Computed values

We ran LDA on a two-dimensional crystal of cadmium dichloride and found that its ionization potential is 8.13 eV.
We ran HSE06 on the (001) surface of α-PbF2 (Pnma) (11.5 Å film) and found that its ionization potential is 7.47 eV.
We ran PBE on a (11$\bar{2}$0)-oriented surface of ordered Ga$_{0.5}$Al$_{0.5}$Sb (R3m, #160) (8.6 Å slab) and found that its ionization potential is 4.54 eV.
We ran vdW-DF-C09 on a (100)-oriented surface of CdSn$_2$O$_3$ (C2/m, #12) (13.7 Å slab) and found that its ionization potential is 4.17 eV.
When a nanosheet of CdMgCl2Br2 (#8) (2 monolayers) is calculated with PBEsol+D3(BJ) (remark: doubtful), the ionization potential is 7.39 eV.
We ran PBE on a (110)-oriented surface of zircon (ZrSiO$_4$) (4.7 Å slab) and found that its ionization potential is 7.73 eV.
We ran HSE06@PBE on a (110)-oriented surface of gallium monophosphide (9.6 Å slab) and found that its ionization potential is 5.76 eV. Experimentally, it has an ionisation energy of 6.01 eV ((110) face).
When a (010)-oriented surface of AlBN$_2$ (Pmc2$_1$, #26) (20.1 Å slab) is calculated with PBEsol, the ionization potential is 5.29 eV.
We ran PBE on a (11$\bar{2}$0)-oriented surface of ilmenite-type magnesium metastannate (R$\bar{3}$, #148) (5.3 Å slab) and found that its ionization potential is 6.83 eV.
We ran r2SCAN on a (110)-oriented surface of ordered SrSe$_{0.5}$S$_{0.5}$ (P4/mmm, #123) (12.4 Å slab) and found that its ionization potential is 4.77 eV.
When a (110)-cut slab of gallium monoarsenide (≈10 Å thick, As → Sb substitution at the outermost As sites) is calculated with r2SCAN, the ionization potential is 4.72 eV.
We ran LAK on a two-dimensional crystal of SnSSe (C2/m, #12) (3-layer) and found that its ionization potential is 6.48 eV.
When a (010)-oriented surface of CdHgZn$_2$S$_4$ (Cm, #8) (9.9 Å slab) is calculated with PBE+D3, the ionization potential is 5.84 eV.
When a (11$\bar{2}$0)-oriented surface of ordered Zn$_{0.5}$Cd$_{0.5}$Se (R3m, #160) (8.3 Å slab) is calculated with HSE06@PBE, the ionization potential is 6.32 eV.
When a two-dimensional crystal of Pb$_3$SnO$_4$ (Pm, #6) (1-layer slab) is calculated with rev-vdW-DF2 (remark: doubtful), the ionization potential is 5.15 eV.
When a two-dimensional crystal of gallium monosulfide (R$\bar{3}$m, #166) (3-layer) is calculated with r²SCAN+rVV10, the ionization potential is 6.03 eV. As measured, GaS (P63/mmc) has an ionisation energy of 6.5 eV (ultraviolet photoemission in ultrahigh vacuum).
When a sheet of Sb3GaSe4Te2 (Cm) (1 layer) is calculated with r²SCAN+D3(BJ) (remark: doubtful), the ionization potential is 4.98 eV.
We ran PBEsol on the (010) surface of LiAsSe2 (Cc) (13.5 Å film) and found that its ionization potential is 5.22 eV.
We ran vdW-DF-cx on a (100)-oriented surface of In$_3$PAsSb (Imm2, #44) (8.9 Å slab) and found that its ionization potential is 4.63 eV.
When a (11$\bar{2}$0)-oriented surface of ordered Cs$_{0.5}$Rb$_{0.5}$H (R$\bar{3}$m, #166) (11.0 Å slab) is calculated with PBE, the ionization potential is 3.03 eV.
We ran HSE06@PBE on a (100)-oriented surface of GaAl$_2$SbAs$_2$ (I$\bar{4}$m2, #119) (4.2 Å slab) and found that its ionization potential is 5.44 eV.
We ran PBEsol on a two-dimensional crystal of Zr$_2$S$_2$TeSe and found that its ionization potential is 5.37 eV.
We ran PBE on a (10$\bar{1}$0)-oriented surface of BaSr$_2$O$_3$ (P$\bar{3}$m1, #164) (12.8 Å slab) and found that its ionization potential is 2.48 eV.
When the (100) surface of InAgTe2 (P-421m) (11.0 Å film) is calculated with PBE, the ionization potential is 5.09 eV.